Calculated properties

| crystal | symmetry | system | functional | remark | result | experiment |
|---|---|---|---|---|---|---|
| YHf2N3 | I4/mmm | - | optB88-vdW | - | average volume per atom 12.5 A^3/atom | - |
| PtIn4 | Pm-3m | - | PET-OMat-S (machine-learned potential) | - | average volume per atom 28.7 A^3/atom | - |
| 1T-NbSe2 | P-3m1 | +5.4% shear strain between [11-20] and [0001] | HSE06+D3(BJ) | - | mean density of states in a window of roughly ±0.2 eV centred on E_F 0.419 states/eV per atom; average v_F 6.428 10⁵ m/s; strain energy E_s 6.033 meV atom⁻¹; shear stress σ_s 1.723 GPa | - |
| Hf3PtSe8 | P-3m1 | -0.8% biaxial strain in the (0001) plane | r²SCAN+D3(BJ) | - | cell parameter a 3.707 Å; cell length c 24.23 Å; density 7.843 g/cm³; average nearest-neighbour interatomic distance 2.621 Å; minimum first-shell distance around Pt 2.508 Å; longest Pt bond length in the first coordination shell 2.508 Å | - |
| AuSn | P6/mmm | - | AM05 | - | mean density of states in a window of roughly ±0.2 eV centred on E_F 0.487 states/eV per atom | - |
| NiAl | P6/mmm | - | HSE06 | without LO-TO splitting | highest optical phonon frequency at Γ 387 1/cm | - |
| Cr2MoVN4 | P3m1 | - | HSE06 | - | mean density of states in a window of roughly ±0.2 eV centred on E_F 0.327 states/eV per atom; Hill shear modulus 266.2 GPa; Hill-averaged Young's modulus 644.3 GPa; second-order elastic constant C11 671.0 GPa; second-order elastic constant C12 185.8 GPa; second-order elastic constant C13 184.0 GPa | - |
| In5GaP4Sb2 | C222 | - | LDA | - | average volume per atom 26.6 A^3/atom | - |
| Mn5Fe | P-62m | +3.38% shear strain between [11-20] and [1-100] | LDA | - | mean density of states in a window of roughly ±0.2 eV centred on E_F 1.248 states/eV per atom | - |
| Ca4TaSbN6 | C2 | - | PET-OMat-S+D3(BJ) (machine-learned potential) | - | ΔE_f -1.02 eV/atom | - |
| AcOH | R-3m | - | r²SCAN+D3(BJ) | without LO-TO splitting | highest optical phonon frequency at Γ 929 1/cm | - |
| ordered WSe0.25S0.75Te | Cm | - | SCAN | doubtful | m_e* 0.56 m_e | - |
| ScSn2TaO6 | Amm2 | - | MS1 | - | ΔE_f -2.38 eV/atom | - |
| TiNbAl6 | P4/mmm | - | PBEsol | - | electron-phonon resistivity at 300 K 18.2 micro-ohm cm | - |
| WMo3N4 | Cmm2 | - | PET-OMat-S (machine-learned potential) | without LO-TO splitting | highest optical phonon frequency at Γ 584 1/cm | - |
| TiCoGe | P-6m2 | - | r²SCAN | - | average volume per atom 13.6 A^3/atom | - |
| Sr2SnI6 | C2/m | +3% biaxial strain in the (001) plane, other dimensions held | rVV10 | - | strain energy E_s 7.738 meV atom⁻¹; direction-averaged in-plane stress σ_ip (positive for tension) 0.854 GPa | - |
| SrPbWO6 | P312 | - | optB86b-vdW | - | m_e* 0.46 m_e | - |
| ordered HgSe0.75Te0.25 | R3m | on the lattice of Cd4Se3Te | HSE06 | - | theoretical bandgap 0.00 eV | - |
| TiPdNiGa | F-43m | - | HSE06 | - | average volume per atom 13.8 A^3/atom | - |
| Be4Te3O | P-43m | - | WC | - | theoretical bandgap 0.00 eV | - |
| AgCuZnSiSe4 | I-4 | - | HSE06 | - | theoretical minimum vertical band gap 1.441 eV | - |
| RbAuC2 | P4_2/mmc | - | MS2 | - | average volume per atom 27.2 A^3/atom | - |
| PbPtO4 | Cmmm | - | WC | - | theoretical bandgap 0.00 eV | - |
| Zr6CdAg | Pm-3 | - | MACE-MPA-0 (machine-learned potential) | - | Hill shear modulus 37.32 GPa; Hill-averaged Young's modulus 99.21 GPa; second-order elastic constant C11 164.1 GPa; second-order elastic constant C12 63.21 GPa; second-order elastic constant C44 30.44 GPa; ν_H 0.329 | - |
| ZrVSe3Te | P3m1 | - | r²SCAN+rVV10 | doubtful: the result may have an error that comes from the set-up or the analysis | lowest q = 0 optical phonon frequency ν_opt (minus sign if imaginary) -35.94 1/cm | - |
| AlPO4 | P2_1 | +2.4% biaxial strain in the (001) plane | HSE06 | - | average volume per atom 16.7 A^3/atom | unstrained AlPO4 (P3221): volume = 12.88 Å³/atom (298 K, diffraction) |
| BeZnS2 | P-4m2 | +3% uniaxial strain along [001] | WC | - | theoretical bandgap 2.87 eV | - |
| RbMgAsCl6 | P312 | - | r²SCAN+SOC | - | average volume per atom 30.0 A^3/atom | - |
| Ge4RuP4 | P1 | +3% biaxial strain in the (001) plane, other dimensions held | PET-MAD-S 1.6 (machine-learned potential) | - | lowest q = 0 optical phonon frequency ν_opt (minus sign if imaginary) 127.3 1/cm | - |
| InB4NSb4 | R3m | - | PET-MAD-S 1.6 (machine-learned potential) | - | average volume per atom 17.8 A^3/atom | - |
| La3YO | Pm-3m | - | AM05+SOC | - | mean density of states in a window of roughly ±0.2 eV centred on E_F 0.890 states/eV per atom | - |